Computed values

CrSr$_2$O$_2$Cl$_2$ in I4/mmm, No. 139 / HSE06 (remark: not the ground state) / V/N: 18.4 Å³/atom
potassium fluoride (KF) in Fm$\bar{3}$m, No. 225, -0.8% isotropic strain within the (111) plane / HSE06 / V/N: 19.3 Å³/atom; vs measured: unstrained KF (Fm-3m): volume = 19.11 Å³/atom (diffraction)
Zn4As2IBr in I-4 / SevenNet-0 (machine-learned potential) / V/N: 27.9 Å³/atom
AlAu$_3$ intermetallic in Pm$\bar{3}$m, No. 221 / HSE06 / V/N: 16.8 Å³/atom
ordered ZnS$_{0.25}$Se$_{0.25}$Te$_{0.5}$ in R3m, No. 160 / MACE-MPA-0 (machine-learned potential) / V/N: 25.9 Å³/atom
ordered Si$_{0.5}$Ge$_{0.5}$S$_{1.5}$Se$_{0.5}$ in P1, No. 1 / BEEF-vdW / V/N: 30.3 Å³/atom
SnC2N4 in Pn-3m / PET-MAD-S 1.6+D3(BJ) (machine-learned potential) / V/N: 27.7 Å³/atom
Nb$_2$N$_2$SO in P$\bar{1}$, No. 2 / MACE-MPA-0 (machine-learned potential) / V/N: 12.7 Å³/atom
nickel germanide (NiGe) in P4/nmm, No. 129, -1.5% isotropic strain within the (110) plane / SCAN+rVV10 / V/N: 12.4 Å³/atom; vs measured: unstrained NiGe (Pnma): volume = 13.40 Å³/atom (diffraction)
C15 V$_2$Ta in Fd$\bar{3}$m, No. 227, -0.8% isotropic strain within the (111) plane / r2SCAN / V/N: 14.9 Å³/atom; vs measured: unstrained V2Ta (Fd-3m): volume = 15.29 Å³/atom (diffraction)
LaCuGe in P-6m2 / PET-OMat-S (machine-learned potential) / V/N: 22.1 Å³/atom
MgCeSn intermetallic in I4/mmm, No. 139, +1% isotropic strain within the (100) plane / r2SCAN / V/N: 28.5 Å³/atom